Calculated properties

With PBEsol, we obtain for CdMg2S6Zn3 [No. 156] an effective mass of electrons of 0.24 mₑ.
With LAK, we obtain for rucklidgeite (Bi2PbTe4) a computed band gap of 0.97 eV. As measured, Bi2PbTe4 (R-3m) has a band gap of 0.23 eV (an indirect gap, at 17 K, by angle-resolved photoemission, on a single crystal).
With BEEF-vdW, we obtain for Ba4GeS4Se4Si [No. 6] an orientationally averaged effective hole mass (harmonic average) of 0.874 mₑ and an energy relative to the composition-weighted average of Ba2SiS2Se2 and Ba2GeS2Se2 in their P21/m forms of 0.759 meV/atom.
Calculations on Ir2SSe5Zr [No. 8] (pressure: 4.5 GPa) with optB86b-vdW yield a computed band gap of 0.00 eV.
Calculations on BN4SbSi [No. 146] with PET-OMat-S (machine-learned potential) (remark: without LO-TO splitting) yield a top zone-centre optical mode of 1195 cm^-1.
Calculations on Mo3N6TiZr2 [No. 149] with HSE06 yield an electronic DOS in a window of about ±0.4 eV centered on the Fermi energy of 0.244 states/eV per atom.
Calculations on BaHfS3 [R-3c] with SCAN+rVV10 (remark: doubtful) yield an orientationally averaged effective hole mass (harmonic average) of 0.356 mₑ.
With HSE06, we obtain for Ga2In5Sb7 [No. 119] a cell volume per atom of 33.3 Å³/atom.
Calculations on Ga6P3Sb2As [Cm] with PET-MAD-S 1.6 (machine-learned potential) yield a bulk modulus of 64 GPa.
Calculations on BaGe2PdSi [No. 107] ((100) biaxial strain, ε_∥ = +3%, ε_⊥ = 0) with MS0 yield an electronic DOS in a window of about ±0.2 eV centered on the Fermi energy of 0.386 states/eV per atom, a strain energy of 18.41 meV/atom and an average of the two in-plane principal stresses (tension taken as positive) of 4.259 GPa.
With PBEsol, we obtain for AsMgPSn [No. 24] (remark: doubtful) a direction-averaged optical dielectric constant of 10.62, a κ_l,avg (300 K) of 9.184 W/(m·K), a mean phonon thermal conductivity κ_ph at 300 K, excluding phonon-isotope scattering of 9.392 W/(m·K) and an isotropically averaged refractive index n(λ → ∞) of 3.259.
Calculations on Al4S3Te [No. 8] with PET-MAD-S 1.6+D3(BJ) (machine-learned potential) yield a cell volume per atom of 24.3 Å³/atom.
With r2SCAN, we obtain for BiS6SbY2 [No. 6] an avg. distance from Sb to its 3 NNs of 2.544 angstrom and an avg. distance from Bi to its 3 NNs of 2.635 angstrom.
With PBEsol, we obtain for AlAu2BaZn [No. 119] a product of resistivity and electron mean free path in the ab plane of 10.87 10⁻¹⁶ Ω m², a product of resistivity and electron mean free path along the c direction of 26.54 10⁻¹⁶ Ω m², a Poisson's ratio (Hill) of 0.390, a longitudinal wave speed c_L in a polycrystal of 3.118 km s⁻¹, a polycrystalline transverse sound velocity of 1.327 km s⁻¹ and a θ_D from elastic constants of 158.7 K.
With HSE06, we obtain for AlNb2Ru3 [P4/mmm] a computed band gap of 0.00 eV.
With PBEsol, we obtain for Al5IrRh4 [No. 123] an electrical resistivity at 300 K of 5.4 uOhm cm.